First-principles data

With DFT (r2SCAN), we obtain for Zr2AlN (Cmcm) a volume per atom of 15.9 Å³/atom.

With DFT (r2SCAN), we obtain for beta-Mg2P2O7 a volume per atom of 10.6 Å³/atom. Experimentally, it has a volume of 10.69 Å³/atom (diffraction).

Calculations on Zr2AsO2 (I4/mmm) with DFT (r2SCAN) yield a volume per atom of 14.5 Å³/atom.

Calculations on selenospinel CuRh2Se4 with DFT (r2SCAN) yield a volume per atom of 19.5 Å³/atom.